tetragonal Lu4Au3Li (P4/mmm) by PET-OMat-S (machine-learned potential) -> elastic modulus C44 31.11 GPa, ν_H 0.312, aggregate compressional wave velocity V_P 2.830 km/s, transverse acoustic velocity v_T in polycrystalline form 1.478 km/s, Debye temperature (elastic) 174.9 K
cubic Au3TaSe4 (P-43m) by DFT-PBEsol -> elastic modulus C44 14.17 GPa, ν_H 0.284, aggregate compressional wave velocity V_P 2.663 km/s, transverse acoustic velocity v_T in polycrystalline form 1.463 km/s, Debye temperature (elastic) 161.5 K
tetragonal MoPt2Al (P4/mmm) by EAM (force field) -> elastic modulus C44 65.75 GPa, ν_H 0.385, aggregate compressional wave velocity V_P 4.217 km/s, transverse acoustic velocity v_T in polycrystalline form 1.822 km/s, Debye temperature (elastic) 246.6 K
Mg2ZnCu3 (R-3m) by SevenNet-0 (machine-learned potential) -> elastic modulus C44 23.72 GPa, ν_H 0.356, aggregate compressional wave velocity V_P 4.653 km/s, transverse acoustic velocity v_T in polycrystalline form 2.200 km/s, Debye temperature (elastic) 300.4 K
α-quartz SiO2 (P3221) by PET-OMAD-S (machine-learned potential) -> elastic modulus C44 53.76 GPa, ν_H 0.071, aggregate compressional wave velocity V_P 5.857 km/s, transverse acoustic velocity v_T in polycrystalline form 3.980 km/s, Debye temperature (elastic) 551.1 K; vs measured: C44 57.3 GPa (α-quartz, single crystal), Poisson's ratio 0.077 (quartz), longitudinal speed of sound 6.05 km/s (quartz), transverse speed of sound 3850 m/s, or 3.85 km/s (quartz, single crystal, 0° Y-cut thickness shear, constant field), Debye temperature 602 K (hexagonal, from elastic constants, from elastic data)
trigonal YAgTe2 (P-3m1) by DFT (LDA) -> elastic modulus C44 28.75 GPa, ν_H 0.322, aggregate compressional wave velocity V_P 3.762 km/s, transverse acoustic velocity v_T in polycrystalline form 1.928 km/s, Debye temperature (elastic) 215.2 K
MgHfPtZn (F-43m) by optB86b-vdW -> elastic modulus C44 76.24 GPa, ν_H 0.337, aggregate compressional wave velocity V_P 4.132 km/s, transverse acoustic velocity v_T in polycrystalline form 2.047 km/s, Debye temperature (elastic) 266.8 K
tetragonal Sr3STe2 (I4/mmm) by PET-OMat-S (machine-learned potential) -> elastic modulus C44 16.95 GPa, ν_H 0.236, aggregate compressional wave velocity V_P 3.872 km/s, transverse acoustic velocity v_T in polycrystalline form 2.276 km/s, Debye temperature (elastic) 230.2 K
BaSrSe2O6 (R-3) by MACE-MPA-0+D3(BJ) (machine-learned potential) -> elastic modulus C44 21.84 GPa, ν_H 0.325, aggregate compressional wave velocity V_P 4.172 km/s, transverse acoustic velocity v_T in polycrystalline form 2.123 km/s, Debye temperature (elastic) 269.2 K
tetragonal InAlPBi (P-4m2) by PET-OMAD-S (machine-learned potential) -> elastic modulus C44 27.07 GPa, ν_H 0.326, aggregate compressional wave velocity V_P 3.744 km/s, transverse acoustic velocity v_T in polycrystalline form 1.902 km/s, Debye temperature (elastic) 208.5 K
tetragonal LaSb2O4I (P4/mmm) by MACE-MPA-0 (machine-learned potential) -> elastic modulus C44 13.42 GPa, ν_H 0.346, aggregate compressional wave velocity V_P 4.182 km/s, transverse acoustic velocity v_T in polycrystalline form 2.027 km/s, Debye temperature (elastic) 255.1 K
rutile SnO2 (P42/mnm) by PET-OMAD-S (machine-learned potential) -> elastic modulus C44 87.47 GPa, ν_H 0.380, aggregate compressional wave velocity V_P 5.993 km/s, transverse acoustic velocity v_T in polycrystalline form 2.641 km/s, Debye temperature (elastic) 385.7 K; vs measured: C44 103 GPa (single crystal, ultrasonic pulse superposition), Poisson's ratio 0.29 (298 K), longitudinal speed of sound 7.046 km/s (single crystal, Voigt-Reuss-Hill average of ultrasonic elastic constants), transverse speed of sound 3.818 km/s (rutile, 298 K, Hill average from single-crystal constants, ultrasonic pulse), Debye temperature 570 K
trigonal Hg2Cd4S3Se3 (P3m1) by Stillinger-Weber (force field) -> elastic modulus C44 27.40 GPa, ν_H 0.280, aggregate compressional wave velocity V_P 3.988 km/s, transverse acoustic velocity v_T in polycrystalline form 2.206 km/s, Debye temperature (elastic) 246.0 K
tetragonal ordered GaP0.25As0.75 (P-4m2) by PET-OMAD-S (machine-learned potential) -> elastic modulus C44 49.86 GPa, ν_H 0.260, Vickers hardness (empirical model) 5.797 GPa, aggregate compressional wave velocity V_P 4.844 km/s, transverse acoustic velocity v_T in polycrystalline form 2.760 km/s, Debye temperature (elastic) 325.8 K
tetragonal Nb2W2CN (I-4m2) by SevenNet-l3i5 (machine-learned potential) -> elastic modulus C44 60.16 GPa, ν_H 0.336, aggregate compressional wave velocity V_P 4.883 km/s, transverse acoustic velocity v_T in polycrystalline form 2.430 km/s, Debye temperature (elastic) 344.5 K
RaSrF2 (R-3m) by PET-MAD-S 1.6 (machine-learned potential) -> elastic modulus C44 16.32 GPa, ν_H 0.289, aggregate compressional wave velocity V_P 3.677 km/s, transverse acoustic velocity v_T in polycrystalline form 2.003 km/s, Debye temperature (elastic) 212.0 K
tetragonal FeMn4Ni4 (I4/mmm) by MACE-MPA-0 (machine-learned potential) (remark: not the ground state) -> elastic modulus C44 130.5 GPa, max. Γ phonon freq. (computed cell) 215.2 cm^-1, ν_H 0.161, aggregate compressional wave velocity V_P 5.121 km/s, transverse acoustic velocity v_T in polycrystalline form 3.255 km/s, Debye temperature (elastic) 471.4 K
hexagonal ScIn2GaO6 (P-6m2) by PET-OMat-S (machine-learned potential) -> elastic modulus C44 73.30 GPa, ν_H 0.319, aggregate compressional wave velocity V_P 6.489 km/s, transverse acoustic velocity v_T in polycrystalline form 3.343 km/s, Debye temperature (elastic) 478.6 K
rhombohedral BaSc2HfO6 (R3) by DFT-PBEsol -> elastic modulus C44 57.27 GPa, max. Γ phonon freq. (computed cell) 676.2 cm^-1, ν_H 0.299, aggregate compressional wave velocity V_P 6.120 km/s, transverse acoustic velocity v_T in polycrystalline form 3.274 km/s, Debye temperature (elastic) 461.6 K
AgBiSTe (R3m) by DFT (LDA) -> elastic modulus C44 27.01 GPa, ν_H 0.341, aggregate compressional wave velocity V_P 3.592 km/s, transverse acoustic velocity v_T in polycrystalline form 1.762 km/s, Debye temperature (elastic) 203.8 K
rhombohedral LuZnPO (R-3m) by MACE-MPA-0+D3(BJ) (machine-learned potential) -> elastic modulus C44 48.09 GPa, ν_H 0.296, aggregate compressional wave velocity V_P 5.065 km/s, transverse acoustic velocity v_T in polycrystalline form 2.724 km/s, Debye temperature (elastic) 363.0 K
rhombohedral Fe5W3 (R32) by PET-OMat-S (machine-learned potential) -> elastic modulus C44 100.5 GPa, ν_H 0.337, aggregate compressional wave velocity V_P 4.928 km/s, transverse acoustic velocity v_T in polycrystalline form 2.444 km/s, Debye temperature (elastic) 347.6 K
L12 ZrRh3 (Pm-3m) by DFT-PBEsol -> elastic modulus C44 163.2 GPa, ν_H 0.279, aggregate compressional wave velocity V_P 6.030 km/s, transverse acoustic velocity v_T in polycrystalline form 3.340 km/s, Debye temperature (elastic) 450.2 K; vs measured: Debye temperature 436 K (calorimetric)
Pt8Sn (I4/mmm) by PET-OMat-S (machine-learned potential) -> elastic modulus C44 55.33 GPa, ν_H 0.419, aggregate compressional wave velocity V_P 3.750 km/s, transverse acoustic velocity v_T in polycrystalline form 1.399 km/s, Debye temperature (elastic) 187.4 K